Simulation summary

The (11-20) surface of ferroelectric LiTaO3 [R3c] (5.2 Å film) was studied in HSE06, where its calculated E_g (direct) equals 5.441 eV. Experimentally, bulk LiTaO3 (R3c) has a smallest direct gap of 4.9 eV (298 K).
Within revPBE, Sn2GeSi [Cm] is found to have a mean atomic volume of 24.1 Å3/atom.
monoclinic ordered W0.5Mo0.5STe [#6] was studied in PBE+D3(BJ), where its unit-cell edge length a equals 5.975 Å, its cell length b equals 3.297 Å, its unit-cell parameter c equals 13.05 Å, its volumetric mass density equals 7.789 g/cm3, its average nearest-neighbor distance ⟨d_NN⟩ equals 2.521 Å and its β (conventional cell) equals 96.29 °.
monoclinic GaIn2AsSb2 [#6] was studied in PBE, where its calculated HOMO-LUMO energy gap ΔE_HL equals 0.000 eV.
Within PBE+D3(BJ), a two-dimensional crystal of monoclinic AlAgCl4 [#12] (1L) is found to have an E_vac − E_VBM of 6.38 eV.
cubic ordered Mg0.75Zn0.25O [#215] was studied in PBEsol+D3(BJ), where its modulus of rigidity (Hill average) equals 39.96 GPa, its E_Hill equals 108.9 GPa and its energy relative to the composition-weighted average of ZnO and MgO in their F-43m forms equals -14.89 meV/atom.
Within HSE06@PBE, rhombohedral Pb3Si2GeCl18 [#155] is found to have a calculated energy band gap of 3.22 eV.
A neutral vacancy on the tungsten sublattice in tetragonal CuW [#123] (32-atom supercell) was studied in PBE, where its electronic DOS in a window of about ±0.4 eV centered on the Fermi energy equals 0.761 states/eV per atom.
AgBiPCl [R3m] was studied in PET-MAD-S 1.6+D3(BJ) (machine-learned potential) (remark: without LO-TO splitting), where its maximum zone-center phonon frequency (no LO-TO splitting) equals 295 1/cm.
Within r2SCAN+D4, orthorhombic ordered Mg0.5Cd0.5SO4 [#38] is found to have an electron effective mass m* of 0.49 m₀.
Within PBEsol+D3(BJ), lithium at the zinc position in β′-ZnCu (with 6.25% lithium) is found to have an electronic DOS in a window of about ±0.4 eV centered on the Fermi energy of 0.255 states/eV per atom.
A (110)-oriented film of AlCo (approx. thickness 8 Å, Ru instead of the outermost Al) was studied in PBEsol, where its magnetic moment per atom equals 0.67 μ_B/atom.
The (11-20) surface of Zn2PI [P3m1] (8.1 Å film) was studied in PBE (remark: doubtful: it includes the strain energy of another functional's geometry), where its γ_surf equals 0.23 J/m2.
A neutral Si vacancy (site 4 of 8) in GeSi2 [P3m1] (48-atom cell, Ge-rich) was studied in r²SCAN (remark: doubtful: it includes the strain energy of another functional's geometry), where its formation enthalpy equals 2.99 eV.
Within r²SCAN, a neutral Ge vacancy (next to 1 Pb and 3 Si) in PbSiGe2 [P3m1] (32-atom cell, from the pure elements) is found to have a formation enthalpy of 0.89 eV.
A two-dimensional crystal of monoclinic As2Se3 [#12] (2-layer slab) was studied in PET-OMat-S+D3(BJ) (machine-learned potential), where its cleavage energy equals 0.50 J/m2.
Within MACE-MPA-0 (machine-learned potential), cubic ordered Al0.75Ga0.25N [#221] is found to have a formation enthalpy of -0.92 eV per atom.
Within PBE+D3(BJ), a neutral vacancy on the tin sublattice (next to 6 S) in trigonal ordered SnPtS3.5Se0.5 [#156] (36-atom supercell) (remark: doubtful: the moment doesn't fit the electron count, so bands are partly filled on this k-mesh) is found to have a total spin moment per cell of 0.875 μ_B and a largest local spin magnetic moment μ_spin of 0.079 μ_B.
Within PBEsol, cubic Na3SbO3 [#217] is found to have a unit-cell edge length a of 9.506 Å.
Within PBE, orthorhombic AlNaK2P2 [#72] is found to have a mean atomic volume of 25.8 Å3/atom.
Within HSE06@PBE, a two-dimensional crystal of rhombohedral Hf3S5Se [#146] (1L) is found to have a calculated energy band gap of 2.06 eV. As measured, bulk Hf3S5Se (alloy, P-3m1) has a band gap of 1.73 eV (300 K, optical absorption edge).
the tetragonal LiSbTe2(100) surface [#113] (film thickness 3.7 Å) was studied in PBEsol, where its workfunction equals 4.96 eV.
In2TeSe [P63mc] was studied in PBEsol+D3 (remark: doubtful: the gap is so narrow that the bands may be crossed or inverted), where its calculated energy band gap equals 0.04 eV.
Within PBEsol, a neutral K vacancy (site 1 of 3) in K3TaNb2O9 [P4mm] (30-atom cell, from the pure elements) is found to have a formation enthalpy of 4.53 eV.